Simulation summary

We ran HSE06 hybrid DFT on a neutral Sn monovacancy (site 1 of 2) in tin carbide in P63mc (32-atom cell) (remark: doubtful: the moment doesn't fit the electron count, so bands are partly filled on this k-mesh) and found that its theoretical largest energy gap near the Fermi level is 0.252 eV, its theoretical gap between the highest occupied and lowest unoccupied levels is 0.000 eV, its net spin magnetization integrated over the cell is 1.499 Bohr magnetons and its largest local spin magnetic moment μ_spin is 0.396 Bohr magnetons.
When a neutral Ge interstitial in ordered Ge1.5Si1.5N4 in P31c (28-atom cell) is calculated with r2SCAN meta-GGA, the theoretical largest energy gap near the Fermi level is 2.042 eV and the theoretical gap between the highest occupied and lowest unoccupied levels is 1.268 eV.
We ran HSE06 hybrid DFT on a neutral O monovacancy in ordered Mg0.5Zn0.5O in R-3m (under -3% of biaxial strain in the (0001) plane ({111} on the underlying cubic axes), 28-atom cell) and found that its theoretical largest energy gap near the Fermi level is 3.889 eV and its theoretical gap between the highest occupied and lowest unoccupied levels is 3.889 eV. Experimentally, Mg0.5Zn0.5O (alloy) has a band gap of 4.5 eV (film, metastable solid solution).
We ran DFT (PBEsol) on a Ta atom occupying a Hf lattice site in ordered HfSn0.5Ge0.5O4 in Immm (1 in 6) and found that its theoretical largest energy gap near the Fermi level is 1.881 eV and its theoretical gap between the highest occupied and lowest unoccupied levels is 0.000 eV.
When a neutral O vacancy in alpha-cristobalite SiO2 in P41212 (24-atom cell) is calculated with HSE06@PBE, the theoretical largest energy gap near the Fermi level is 7.102 eV and the theoretical gap between the highest occupied and lowest unoccupied levels is 7.102 eV. Experiment gives undoped SiO2 (phase not stated) a band gap of 9.0 eV (300 K).
When a neutral H interstitial in Al4GeO8 in C2/m (26-atom cell) is calculated with DFT (PBEsol), the theoretical largest energy gap near the Fermi level is 3.173 eV and the theoretical gap between the highest occupied and lowest unoccupied levels is 0.000 eV.
We ran DFT (PBEsol) on Ca substituting for Na in NaBaSrO6Cl in F-43m (1 in 4) (remark: doubtful) and found that its theoretical largest energy gap near the Fermi level is 1.953 eV.
We ran HSE06@PBE on aluminium fluoride in Pm-3m and found that its theoretical largest energy gap near the Fermi level is 9.770 eV and its theoretical gap between the highest occupied and lowest unoccupied levels is 9.770 eV. Experiment gives AlF3 (R-3c) a band gap of 11.0 eV (approximate value).
When a Ge atom occupying a Sn lattice site in rutile tin dioxide (1 in 8) is calculated with r2SCAN meta-GGA, the theoretical largest energy gap near the Fermi level is 1.704 eV and the theoretical gap between the highest occupied and lowest unoccupied levels is 1.704 eV. When undoped SnO2 (rutile, P42/mnm) is measured, the band gap is 3.8 eV (powder, UV-vis-NIR diffuse reflectance).
When neutral antisite Au on the Ca sublattice in Ca2AuAs in Immm (under -3% of biaxial strain in the (110) plane (on the ordered crystal's own axes), 32-atom cell) is calculated with DFT (PBE), the theoretical largest energy gap near the Fermi level is 0.210 eV and the theoretical gap between the highest occupied and lowest unoccupied levels is 0.000 eV.
We ran SCAN on a N atom occupying a Se lattice site in ordered CdSe0.5Te0.5 in R3m (14.3% N) and found that its theoretical largest energy gap near the Fermi level is 0.372 eV and its theoretical gap between the highest occupied and lowest unoccupied levels is 0.000 eV.
We ran HSE06 hybrid DFT on a neutral F interstitial in potassium fluorotitanate in P-3m1 (27-atom cell) and found that its theoretical largest energy gap near the Fermi level is 4.274 eV, its theoretical gap between the highest occupied and lowest unoccupied levels is 1.961 eV, its net spin magnetization integrated over the cell is 1 Bohr magnetons and its largest local spin magnetic moment μ_spin is 0.467 Bohr magnetons.
When a P atom occupying a S lattice site (site 2 of 4) in ordered W0.75Mo0.25S2 in Pmm2 (1 in 16) is calculated with r2SCAN+rVV10, the theoretical largest energy gap near the Fermi level is 0.528 eV and the theoretical gap between the highest occupied and lowest unoccupied levels is 0.000 eV. Measurements on W0.75Mo0.25S2 (alloy, P63/mmc) find an optical gap of 1.9 eV (1 layer, reflectance contrast at room temperature).
We ran r2SCAN0 on IGZO in R3m and found that its theoretical largest energy gap near the Fermi level is 4.054 eV and its theoretical gap between the highest occupied and lowest unoccupied levels is 4.054 eV. In experiments on InGaZnO4 (R-3m), the band gap is 3.5 eV (single crystal).
We ran HSE06@PBE on ordered Ga1.5Al0.5O3 in R3 and found that its theoretical largest energy gap near the Fermi level is 5.074 eV and its theoretical gap between the highest occupied and lowest unoccupied levels is 5.074 eV. In experiments on Ga1.5Al0.5O3 (alloy, monoclinic beta, C2/m), the band gap is 5.15 eV (film, XPS energy loss onset).
We ran PBE0@PBE on a neutral Hf monovacancy in HfSSe in P3m1 (27-atom cell) and found that its theoretical largest energy gap near the Fermi level is 2.439 eV and its theoretical gap between the highest occupied and lowest unoccupied levels is 2.439 eV.
We ran r2SCAN meta-GGA on a neutral Sc monovacancy (site 1 of 2) in ordered ScGa0.5Al0.5O3 in R3 (40-atom cell) and found that its theoretical largest energy gap near the Fermi level is 4.091 eV and its theoretical gap between the highest occupied and lowest unoccupied levels is 0.322 eV.
We ran HSEsol on Cd5ZnS6 in P3m1 and found that its theoretical largest energy gap near the Fermi level is 2.135 eV and its theoretical gap between the highest occupied and lowest unoccupied levels is 2.135 eV.
We ran HSE03 on ordered Hf0.75Ti0.25O2 in I-42m and found that its theoretical largest energy gap near the Fermi level is 4.748 eV and its theoretical gap between the highest occupied and lowest unoccupied levels is 4.748 eV.
When a F atom occupying an O lattice site (next to 1 Sc and 2 Ta) in scandium tantalate in I-4m2 (25% F) is calculated with r2SCAN meta-GGA (remark: doubtful: the moment doesn't fit the electron count, so bands are partly filled on this k-mesh), the theoretical largest energy gap near the Fermi level is 3.275 eV and the theoretical gap between the highest occupied and lowest unoccupied levels is 0.000 eV.
When a Bi atom occupying a Sn lattice site (site 1 of 2) in ottemannite tin sesquisulfide in Pnma (6.25% Bi) is calculated with DFT (PBEsol), the theoretical largest energy gap near the Fermi level is 0.378 eV and the theoretical gap between the highest occupied and lowest unoccupied levels is 0.000 eV. As measured, undoped Sn2S3 (Pnma) has a band gap of 1.1 eV.
When SnSi4C5 in P3m1 is calculated with HSE06@PBE, the theoretical largest energy gap near the Fermi level is 1.466 eV and the theoretical gap between the highest occupied and lowest unoccupied levels is 1.466 eV.
We ran HSE06+D3(BJ) on tetragonal Sr2ZnMoO6 and found that its theoretical largest energy gap near the Fermi level is 3.645 eV and its theoretical gap between the highest occupied and lowest unoccupied levels is 3.645 eV. Measurements on Sr2ZnMoO6 (I4/m) find a band gap of 2.7 eV (powder, diffuse reflectance).
We ran DFT (PBEsol) on an Al atom occupying a Zn lattice site (site 2 of 2) in ordered Cd0.25Hg0.25Zn0.5S in P3m1 (1 in 8) and found that its theoretical largest energy gap near the Fermi level is 0.513 eV and its theoretical gap between the highest occupied and lowest unoccupied levels is 0.000 eV.
We ran DFT (PBE) on GeSb2S4 in R3m and found that its theoretical largest energy gap near the Fermi level is 0.203 eV and its theoretical gap between the highest occupied and lowest unoccupied levels is 0.203 eV.
We ran HSE06@PBE on a Se atom occupying a Te lattice site in vacancy-ordered double perovskite cesium tellurium iodide (1 in 4) and found that its theoretical largest energy gap near the Fermi level is 1.919 eV and its theoretical gap between the highest occupied and lowest unoccupied levels is 1.919 eV. Measurements on undoped Cs2TeI6 (Fm-3m) find a band gap of 1.5 eV (indirect).
We ran r2SCAN+D3(BJ) on Li8BC7 in C2/m (far pair) and found that its theoretical largest energy gap near the Fermi level is 1.425 eV and its theoretical gap between the highest occupied and lowest unoccupied levels is 1.079 eV.
When a neutral S vacancy (next to 3 Hf) in HfZrS4 in P-3m1 (under +1.5% of biaxial strain in the (0001) plane, 24-atom cell) is calculated with HSE03 (remark: doubtful: the moment doesn't fit the electron count, so bands are partly filled on this k-mesh), the theoretical largest energy gap near the Fermi level is 0.800 eV, the theoretical gap between the highest occupied and lowest unoccupied levels is 0.000 eV, the net spin magnetization integrated over the cell is 1.5 Bohr magnetons and the largest local spin magnetic moment μ_spin is 0.171 Bohr magnetons.
We ran LDA (VWN) on a Sb atom occupying a Pb lattice site (next to 3 S and 3 Se) in Pb3S2Se in P-3m1 (8.33% Sb) and found that its theoretical largest energy gap near the Fermi level is 0.286 eV and its theoretical gap between the highest occupied and lowest unoccupied levels is 0.000 eV.
We ran HSE06@PBE on Ga6P5As in Pm and found that its theoretical largest energy gap near the Fermi level is 2.107 eV and its theoretical gap between the highest occupied and lowest unoccupied levels is 2.107 eV.
We ran HSE06@PBE on alpha-cristobalite GeO2 in P41212 and found that its theoretical largest energy gap near the Fermi level is 5.302 eV and its theoretical gap between the highest occupied and lowest unoccupied levels is 5.302 eV. Measurements on GeO2 (rutile, P42/mnm) find a band gap of 4.68 eV.
When an Au atom occupying a Pt lattice site in Cs2PtC2 in P-3m1 (1 in 6) is calculated with HSE06 hybrid DFT, the theoretical largest energy gap near the Fermi level is 1.620 eV, the theoretical gap between the highest occupied and lowest unoccupied levels is 0.000 eV and the largest local spin magnetic moment μ_spin is 0.039 Bohr magnetons.